Calculated properties

CuAgCl<sub>6</sub> [R-3, No. 148]; SevenNet-l3i5 (machine-learned potential) (remark: doubtful: it relaxed to a cell whose proportions differ from the given one's by over 8%); average volume per atom: 25 Å^3/atom
CsCl-type yttrium arsenide [Pm-3m, No. 221]; PET-OMat-S (machine-learned potential); average volume per atom: 23 Å^3/atom; vs measured: YAs (Fm-3m): volume 24.21 Å³/atom (diffraction)